Calculated properties

Compound; Space group; System; Functional; Remark; Volume per atom [Å³ per atom]; experiment
monoclinic ordered Ga₀.₄Al₀.₆P; C2, no. 5; -; BEEF-vdW; -; 20.9; -
monoclinic Li₂GaScO₄; P2/m, no. 10; -; PBEsol; -; 9.4; -
ScPtPd2; P4/mmm; -; MACE-MPA-0 (machine-learned potential); -; 16.3; -
trigonal TiNb₃C₂P₂; P3m1, no. 156; -; PBEsol; -; 13.0; -
triclinic CdAl₅; P1̄, no. 2; -; MACE-MPA-0 (machine-learned potential); doubtful; 17.6; -
TaZr3CN3; P4mm; -; PBEsol; -; 11.6; -
cubic ScZr₃C; Pm3̄m, no. 221; -; MACE-MPA-0 (machine-learned potential); -; 19.7; -
orthorhombic Hf₂SnGeO₈; Cmmm, no. 65; -; r2SCAN; -; 11.6; -
trigonal CsCaSbCl₆; P312, no. 149; -; r2SCAN+D3(BJ)-ATM; -; 36.0; -
monoclinic Cu₄Hg₂SiGeS₈; Pm, no. 6; +1% uniaxial deformation along [100]; r2SCAN; -; 19.6; -
monoclinic SrCaY₂Au₄Zn₄; C2/m, no. 12; under biaxial strain of +2.4% in the (001) plane; SOGGA; -; 21.9; -
tetragonal Hf₅BN₄; I4/m, no. 87; P = 6 GPa; PET-MAD-S 1.6 (machine-learned potential); -; 11.8; -
orthorhombic TiMoSi; Fmmm, no. 69; -; HSE06; -; 14.6; -
hexagonal Ni₃Sn; P6₃/mmc, no. 194; under biaxial strain of -1.6% in the (101̄0) plane; r2SCAN+rVV10; -; 12.2; unstrained Ni3Sn (P63/mmc): volume 12.89 Å³/atom (diffraction)
cadmium germanium phosphide chalcopyrite; -; -; OFR2; -; 22.3; volume 22.15 Å³/atom (diffraction)
monoclinic Mg₂Zn₂S₃Se; Pm, no. 6; +1.6% uniaxial deformation along [010]; PBEsol; -; 21.8; -